Computed values

formula	space group	case	theory	remark	result	observed
Heusler Ru2FeSn	-	Fe_{Sn}^0, pure-element reservoirs, 32-atom supercell	MACE-MPA-0 (machine-learned potential)	-	formation energy 1.05 eV	-
Nb2CS2	-	Sb_{S} in a sheet, x_Sb = 7.14%	PBEsol	doubtful	work function 5.61 eV	-
NbW3S4Se4	#6	V_{Se}^0 (site 1 of 4), pure-element reservoirs, 24-atom supercell	SevenNet-0 (machine-learned potential)	doubtful: it includes the strain energy of another functional's geometry	formation energy 2.83 eV	-
orthorhombic perovskite SrNbO3	-	-	PBEsol	-	density 5.885 g/cm³; mean distance to the nearest neighbour 2.141 Å; lattice constant a 5.667 Å; lattice constant b 8.027 Å; lattice constant c 5.671 Å; mean distance from Nb to its 6 nearest neighbours 2.017 Å	a = 5.689 Å (orthorhombic perovskite, powder, a, setting, diffraction, on the paper's own axes)
Ag2Al5	R-3m	-	EAM (force field)	without LO-TO splitting	highest zone-center phonon frequency 296 cm-1	-
TiSi3C4 (11-20)	#156	7.8-Å-thick slab	PBEsol	-	electron affinity 3.96 eV	-
GeSi7	#6	H_{i}^0, 32-atom supercell, Ge-rich conditions	rev-vdW-DF2	doubtful: it includes the strain energy of another functional's geometry	formation energy 1.58 eV	-
TiZrO4 (100)	#113	7.2-Å-thick slab	vdW-DF-cx	doubtful: it includes the strain energy of another functional's geometry	surface energy 1.29 J/m2	-
PbSnTe2 (11-20)	#166	6.9-Å-thick slab	PBE	-	work function 4.38 eV	-
zirconium diphosphide	#62	-	PBE	-	density of states within about 0.4 eV of the Fermi level 0.174 states/eV per atom	-
delafossite silver gallium oxide (10-10)	#166	3.5-Å-thick slab	SevenNet-0 (machine-learned potential)	-	surface energy 1.41 J/m2	-
PdNiSi2	Pmn21	(100) surface, 8.5 Å film	PET-OMat-S (machine-learned potential)	-	surface energy 1.36 J/m2	-
Ti2CS	P63/mmc	-	r2SCAN	-	lattice constant a 3.205 Å; lattice constant c 11.24 Å	a = 3.209, c = 11.21 Å (Ti4C2S2 type, 298 K)
K2PbSiTe4	#12	-	WC	-	density of states within about 0.2 eV of the Fermi level 0.504 states/eV per atom	-
KAuF4	I4/mcm	neutral F interstitial, 24-atom cell, from the pure elements	PBE	-	formation energy 0.36 eV	-
RuNiAl2 (110)	#123	6.4-Å-thick slab	PET-OMat-S (machine-learned potential)	-	surface energy 1.89 J/m2	-
BAl3P2As2	P3m1	Zn substituting for B, 1 in 4	r2SCAN	-	lattice constant a 3.813 Å; lattice constant c 12.66 Å; mean distance from the doped site to its nearest neighbour 2.296 Å; change in volume per atom 2.463 %	-
Li2ZrTeO6	#146	Cu_{Li} (site 2 of 2), 1/8 substitution	r2SCAN	-	substitution energy 3.52 eV	-
KLiTe	P4/nmm	neutral Te vacancy, under +1.5% of biaxial strain in the (001) plane, 24-atom cell	PBEsol	-	mean outward shift of the defect site's first shell of neighbours -0.033 Å; largest shift of a host atom 0.057 Å	-
FeGa2F9	#164	-	LDA+U	-	net magnetic moment 0.42 μB/atom	-
WZrSi2 (010)	#26	10.0-Å-thick slab	PBEsol	-	surface energy 2.18 J/m2	-
AlBNP (11-20)	#156	7.9-Å-thick slab	PBEsol	doubtful: it includes the strain energy of another functional's geometry	surface energy 1.43 J/m2	-
Li3Mg2 (100)	#12	7.2-Å-thick slab	PBE	-	density of states within about 0.2 eV of the Fermi level 0.586 states/eV per atom	-
Cr2CoAl (110)	#216	4.0-Å-thick slab	PBE	doubtful	surface energy 2.17 J/m2	-